Computed values

SevenNet-l3i5 (machine-learned potential) run on TiLi2F6 [P42/mnm], under uniaxial strain of -1% in the [100] direction finished: total energy per atom referenced to zero strain = 0.209 meV atom⁻¹, uniaxial stress (tension positive) = -0.592 GPa
PBEsol+D3 run on BaFCl [P4/nmm] finished: cell volume per atom = 22 Å3/atom [observed: volume = 23.56 Å³/atom (diffraction)]